Computed values

SiB2S3 in Im-3 was studied in time-dependent r2SCAN, where its main EELS peak energy (TDDFT) equals 19.5 eV.

Within r2SCAN+U, Pt2TiO6(10-11) surface in P-31m, no. 162 is found to have a γ_surf of 1.58 J/m2.

NaPt2S3 in R-3m, no. 166 was studied in optB86b-vdW, where its computed bandgap equals 0.95 eV.

Within DFT-r2SCAN, YAlF6(01-12) surface in R-3, no. 148 is found to have a γ_surf of 0.81 J/m2.

Li3CrF6 in P21/c, no. 14 was studied in r2SCAN+U, where its computed minimum direct band gap equals 3.94 eV.

The (11-20) surface of thallium(I) orthophosphate (Tl3PO4) in P63, no. 173 was studied in DFT-r2SCAN, where its γ_surf equals 0.19 J/m2.

CuAsTeSe in Pnma, no. 62 was studied in HSE06+D3, where its heat of formation equals -0.08 eV/atom.

Within DFT-r2SCAN, AgO in P2/c is found to have a computed bandgap of 0.00 eV. When AgO (P21/c) is measured, the band gap is 1.0 eV (lower end of a quoted experimental range).

NaGeB3 in R-3m, no. 166 was studied in DFT-r2SCAN, where its theoretical density equals 3.45 g/cm3, its ΔE vs. competing phases equals 26 meV per atom and its cohesive energy per atom equals 4.81 eV/atom.

Within DFT-r2SCAN, iron dicarbide (FeC2) in P-6m2, no. 187 is found to have a theoretical density of 5.83 g/cm3, a ΔE vs. competing phases of 744 meV per atom, a cohesive energy per atom of 5.89 eV/atom and a density of states at the Fermi energy of 0.07 per eV per atom.

Mg2Ni2Al2O9 in P-3c1, no. 165 was studied in DFT-r2SCAN, where its total magnetic moment per atom equals 0.00 μB per atom.

Within DFT-r2SCAN, Ac2Ge2O7 in P21/c, no. 14 is found to have a volume per atom of 14.8 Å³/atom.